DFT results

According to r²SCAN, orthorhombic O₅Sc₂Ti (Pnma) has a volume per atom of 11.1 Å3/atom.
At the r²SCAN level, rhombohedral Li₂S₃SnZn (R3m) shows a volume per atom of 19.9 Å3/atom.
According to r²SCAN, LiSc3Pd2 (Fd-3m) has a volume per atom of 18.3 Å3/atom.
At the r²SCAN level, Ti3C (P-6m2) shows a volume per atom of 14.3 Å3/atom.
According to HSE06, rhombohedral Mn₁₅PbS₁₆ (R-3m) has a volume per atom of 18.2 Å3/atom.
At the rev-vdW-DF2 level, trigonal Bi₂S₂Te (P3m1) shows a volume per atom of 29.0 Å3/atom.
According to PBEsol, SrCa3LuYHf8Cu3Te6 (I4/mmm) has a volume per atom of 24.6 Å3/atom.
According to r²SCAN, hexagonal As₅C₆Hf₁₀ (P-6m2) has a volume per atom of 15.5 Å3/atom.
According to r²SCAN, trigonal B₁₆BeN₁₆ (P3m1) has a volume per atom of 5.9 Å3/atom.
According to HSE06, triclinic Ag₂Al₃GaNa₂O₈ (P1) has a volume per atom of 12.8 Å3/atom.
According to r²SCAN, trigonal Co₆LiNi₄ (P-3m1) has a volume per atom of 10.7 Å3/atom.
According to r²SCAN, LuTi5Pt5AuGe6 (R3m) has a volume per atom of 17.8 Å3/atom.
According to r2SCAN+rVV10, KAl5Sb4Te2 (I-4m2) has a volume per atom of 30.5 Å3/atom.
According to r²SCAN, Ti4Ge4AsTe3 (P4mm) has a volume per atom of 18.7 Å3/atom.
According to r²SCAN, monoclinic BiNb₁₁Te₁₆ (Pm) has a volume per atom of 27.6 Å3/atom.
According to HSE06+D3, rhombohedral Ca₂Cd₅Cl₂H₂Hg₅O₁₂ (R3m) has a volume per atom of 16.0 Å3/atom.
According to r2SCAN+rVV10, distorted 1T-NbTe₂ has a volume per atom of 26.7 Å3/atom. In the lab, NbTe2 (C2/m) shows a volume of 26.20 Å³/atom (diffraction).
According to r²SCAN, rhombohedral C₃NTi₄ (R-3m) has a volume per atom of 10.0 Å3/atom.
At the r2SCAN+rVV10 level, tetragonal Ba₄₀Bi₁₄GeNbO₁₆ (I4/mmm) shows a volume per atom of 33.8 Å3/atom.
At the HSE06 level, hexagonal CSW (P6₃mc) shows a volume per atom of 12.5 Å3/atom.
According to r2SCAN+rVV10, Ta8Mo4AsSe23 (P1) has a volume per atom of 21.6 Å3/atom.
According to r²SCAN, Ba7Ca(O2)8 (I-42m) has a volume per atom of 16.2 Å3/atom.
At the r²SCAN level, W2Al3Si (C2221) shows a volume per atom of 14.6 Å3/atom.
According to r2SCAN+U, FeTaO4 (I41md) has a volume per atom of 11.1 Å3/atom.